Simulation summary

Crystal, Symmetry, Case, Functional, Room-temperature resistivity [μΩ-cm], experimental value
delafossite PdCoO₂, R3̄m, [112̄0]–[0001] shear strain: +2.4%, r²SCAN, 5, "unstrained PdCoO2 (delafossite, R-3m): resistivity 2.6 μΩ cm (in the basal plane, 300 K, transport)"